First-principles data

Q: What does PET-OMat-S (machine-learned potential) give for Cd2Cu2Pd [R-3m]?
A: The volume is 16.2 Å3/atom.

In experiments on unstrained GeS2 (I-42d), the volume is 22.88 Å³/atom (diffraction).
Q: What does GGA-PBEsol give for GeS2 [I-42d] (under biaxial strain of +2% in the (100) plane)?
A: The volume is 24.0 Å3/atom.

Q: What does HISS give for CuScTe2 [R-3m]?
A: The volume is 24.7 Å3/atom.

Q: What does r²SCAN give for Al2TeS [P4/mmm]?
A: The volume is 21.5 Å3/atom.

Task: estimate the GGA-PBEsol result for Al3Pt2 [P-3m1] (+1% [11-20] uniaxial strain).
Answer: volume 15.9 Å3/atom

Q: What does LDA give for CdMgGe [F-43m]?
A: The volume is 21.0 Å3/atom.

When SnBaO3 (Pm-3m) is measured, the volume is 13.87 Å³/atom (diffraction).
Task: estimate the r²SCAN result for SnBaO3 [R-3].
Answer: volume 16.2 Å3/atom

Q: What does SevenNet-l3i5 (machine-learned potential) give for MgHf4C2As [P-6m2] (-0.8% [0001] uniaxial strain)?
A: The volume is 17.2 Å3/atom.

When SiS2 (I-42d) is measured, the volume is 21.34 Å³/atom (diffraction).
Task: estimate the HSE result for SiS2 [C2221].
Answer: volume 24.2 Å3/atom

Measurements on unstrained Pt2Sn3 (P63/mmc) find a volume of 21.08 Å³/atom (diffraction).
Task: estimate the r²SCAN result for Pt2Sn3 [P21/m] (-1.5% biaxial strain in the (010) plane).
Answer: volume 22.7 Å3/atom

Q: What does MACE-MPA-0 (machine-learned potential) give for ZnCu2SiS2Se2 [Fmm2] (under an applied pressure of 12 GPa)?
A: The volume is 17.8 Å3/atom.

Task: estimate the PET-OMat-S (machine-learned potential) result for Ba2La2O5 [P21/c].
Answer: volume 18.7 Å3/atom